According to PET-OMAD-S (machine-learned potential), Hf$_3$Sn$_3$N$_8$ (R$\bar{3}$m) has an E$_{form}$ of -0.84 eV atom⁻¹.
At the DFT-LDA level, Zr$_2$CN (P4/mmm) (remark: doubtful: it includes the strain energy of another functional's geometry) shows an E$_{form}$ of -1.61 eV atom⁻¹.
According to DFT-LDA, BeAu$_4$S$_6$ (R$\bar{3}$m) has an E$_{form}$ of -0.10 eV atom⁻¹.
According to GGA-PBEsol, Hf2SnSiO8 (Pmmm) has an E$_{form}$ of -2.80 eV atom⁻¹.
According to GGA-PBEsol, HfWC (P3m1) has an E$_{form}$ of -0.47 eV atom⁻¹.
At the GGA-PBE level, MgPbO2 (P4/nmm) shows an E$_{form}$ of -1.60 eV atom⁻¹.
According to optB88-vdW, rock-salt ZrN (Fm$\bar{3}$m) has an E$_{form}$ of -2.05 eV atom⁻¹. As measured, it has a formation enthalpy of -87 kcal/mol (298 K).
According to r2SCAN+rVV10, Fe$_2$CoNiB$_2$ (Fmm2) (remark: doubtful: it includes the strain energy of another functional's geometry) has an E$_{form}$ of -0.22 eV atom⁻¹.
At the SevenNet-l3i5 (machine-learned potential) level, TaSbO5 (Amm2) shows an E$_{form}$ of -2.02 eV atom⁻¹.
According to DFT-LDA, InGaSb$_2$ (P3m1) has an E$_{form}$ of -0.08 eV atom⁻¹.
According to PW91, a free-standing 2D crystal of Zr$_2$Ti$_2$Te$_3$Se$_5$ (remark: doubtful: it includes the strain energy of another functional's geometry) has an E$_{form}$ of -1.09 eV atom⁻¹.
At the r2SCAN meta-GGA level, TaSiC2 (P3m1) (remark: doubtful: it includes the strain energy of another functional's geometry) shows an E$_{form}$ of -0.08 eV atom⁻¹.
At the MACE-MPA-0 (machine-learned potential) level, HfZr$_3$N$_4$ (P$\bar{6}$m2) shows an E$_{form}$ of -1.72 eV atom⁻¹.
At the revTPSS level, RuCoSi$_4$ (R$\bar{3}$m) (remark: doubtful: it includes the strain energy of another functional's geometry) shows an E$_{form}$ of -0.41 eV atom⁻¹.
According to LAK, RuCo$_2$Ni (P4/mmm) (remark: doubtful: it includes the strain energy of another functional's geometry) has an E$_{form}$ of 0.11 eV atom⁻¹.
At the PBE+U level, BiCoO$_2$F$_2$ (C2/c) shows an E$_{form}$ of -1.94 eV atom⁻¹.
According to SevenNet-0 (machine-learned potential), SnPdS2 (Imma) has an E$_{form}$ of -0.40 eV atom⁻¹.
According to WC, cubic perovskite SrSnO$_3$ (remark: doubtful: it includes the strain energy of another functional's geometry) has an E$_{form}$ of -2.22 eV atom⁻¹.
According to GGA-PBEsol, cubic KTaO$_3$ has an E$_{form}$ of -2.76 eV atom⁻¹. In experiments on it, the formation enthalpy is -1408 kJ/mol, or -2.919 eV/atom (perovskite, powder, calorimetry).
At the r2SCAN meta-GGA level, Ru3Co2Ni (P4/mmm) (remark: doubtful: it includes the strain energy of another functional's geometry) shows an E$_{form}$ of 0.26 eV atom⁻¹.
At the PBE+U level, KLaVO$_4$ (Pbcm) shows an E$_{form}$ of -2.96 eV atom⁻¹.
At the AM05 level, K$_2$CuFeBr$_6$ (P4/mmm) shows an E$_{form}$ of -1.02 eV atom⁻¹.
According to GGA-PBEsol, Pd$_3$Ga$_7$ (Im$\bar{3}$m) has an E$_{form}$ of -0.46 eV atom⁻¹.
According to GGA-PBE, Li$_3$Au$_5$ (P3m1) has an E$_{form}$ of -0.22 eV atom⁻¹.
According to DFT-LDA, HgZnSeTe (R3m) has an E$_{form}$ of -0.29 eV atom⁻¹.
According to GGA-PBEsol, ZrTeO$_4$ (Cmmm) has an E$_{form}$ of -2.19 eV atom⁻¹.
According to GGA-PBEsol, PbNbO$_3$ (I4/m) has an E$_{form}$ of -1.99 eV atom⁻¹.
At the PBE+D3(BJ) level, TaMoSe2Te2 (P-6m2) shows an E$_{form}$ of -0.43 eV atom⁻¹.
According to PBE+SOC, MgCdZn$_2$Se$_4$ (Pm) has an E$_{form}$ of -0.79 eV atom⁻¹.
According to GGA-PBEsol, NaInW$_2$O$_8$ (P2/c) (P2/c chemical order, 100% hetero-pairs) has an E$_{form}$ of -2.10 eV atom⁻¹.
According to SevenNet-0 (machine-learned potential), KAgWCl6 (F-43m) has an E$_{form}$ of -1.06 eV atom⁻¹.
According to PBEsol+D3(BJ), a free-standing 2D crystal of Sb$_2$O$_3$ (remark: doubtful: it includes the strain energy of another functional's geometry) has an E$_{form}$ of -1.18 eV atom⁻¹.